compound & symmetry & system & experiment & functional & result \\
\hline
Fe4NiP & P3m1 & transition: Curie & - & r2SCAN linear response & MFA Curie temperature from linear-response J$_{ij}$ 1894 K; θ$_{CW}$ (linear response) 1647 K; spin-wave bandwidth (linear response) 806 meV; spin-wave stiffness D from linear response 290 meV Å² \\
GaCr$_4$Se$_8$ & Imm2, #44 & - & - & GGA-PBE & E$_f$ -0.54 eV/atom \\
K$_2$CoI$_4$ & I-42m, #121 & - & - & r²SCAN & E$_f$ -1.03 eV/atom \\
UCoNiSi$_2$ & P4/nmm, #129 & - & - & r²SCAN & maximum local magnetic moment 2.13 μ_B; net magnetization 0.09 T; absolute value of the spin polarization at E$_F$ 34 %; energetic preference for ferromagnetism over the lowest-lying alternative ordering -66 meV per magnetic atom \\
PbF$_4$ & P4/mbm, #127 & no spin & PbF4 (I4/mmm): volume = 14.48 Å³/atom (diffraction) & r²SCAN & volume per atom 24.2 Å³ per atom \\
LiBaAs & P6$_3$/mmc, #194 & - & - & GGA-PBE & theoretical band gap 0.94 eV \\
KCoFe$_3$O$_7$ & P3, #143 & - & - & r2SCAN+U & total magnetic moment per atom 0.00 μB/atom \\
LiCoFeO$_3$ & C2/c, #15 & - & - & r2SCAN+U & theoretical band gap 2.18 eV \\
Ba$_3$Lu$_2$O$_5$Cl$_2$ & I4/mmm, #139 & - & - & optB86b-vdW & volume per atom 19.4 Å³ per atom \\
Na3(HPO4)(H2PO4) & P1 & - & - & r²SCAN & volume per atom 11.9 Å³ per atom \\
Ba$_2$NiMnO$_6$ & Fm-3m, #225 & - & - & r2SCAN+U & D$_{calc}$ 6.35 g cm⁻³; energy relative to competing phases 181 meV per atom; Fermi-level density of states 0.99 per eV per atom \\
LaMnSiF & P4/nmm, #129 & - & - & r2SCAN+rVV10 & D$_{calc}$ 5.55 g cm⁻³; atomisation energy per atom 5.28 eV/atom; Fermi-level density of states 0.089 per eV per atom \\
Ba$_3$PtS$_5$ & P6$_3$/mcm, #193 & - & - & r2SCAN+rVV10 & total magnetic moment per atom 0.00 μB/atom \\
Na2Zn2AsP & P4mm & - & - & r2SCANh & theoretical band gap 1.57 eV \\
TlPbI$_3$ & Cmcm, #63 & - & volume = 40.81 Å³/atom (diffraction) & GGA-PBE & volume per atom 43.6 Å³ per atom \\
Li2CoO3 & P21/m & - & - & r2SCAN+U & D$_{calc}$ 4.20 g cm⁻³ \\
Co2TiGe & Fm-3m & - & - & r²SCAN & volume per atom 12.2 Å³ per atom \\
RbBaCrO$_4$ & Ama2, #40 & - & - & r2SCAN+U & theoretical smallest valence-to-conduction band separation at the same k-point 0.74 eV \\
OsBe5 & F-43m & - & - & r²SCAN & total magnetic moment per atom 0.00 μB/atom \\
FeScO3 & R3m & - & - & HSE & E$_f$ -2.71 eV/atom \\
Pa2VN3 & Immm & - & - & r²SCAN & maximum local magnetic moment 1.17 μ_B; net magnetization 0.00 T; absolute value of the spin polarization at E$_F$ 0.0 %; energetic preference for ferromagnetism over the lowest-lying alternative ordering -127 meV per magnetic atom \\
KNb$_6$Se$_8$ & P-3, #147 & - & - & r²SCAN & E$_f$ -1.09 eV/atom \\
BaNi3O6 & C2/m & - & - & r2SCAN+U & E$_f$ -1.41 eV/atom \\
BaCrO2 & Cmcm & - & - & r2SCAN+U+rVV10 & E$_f$ -2.42 eV/atom \\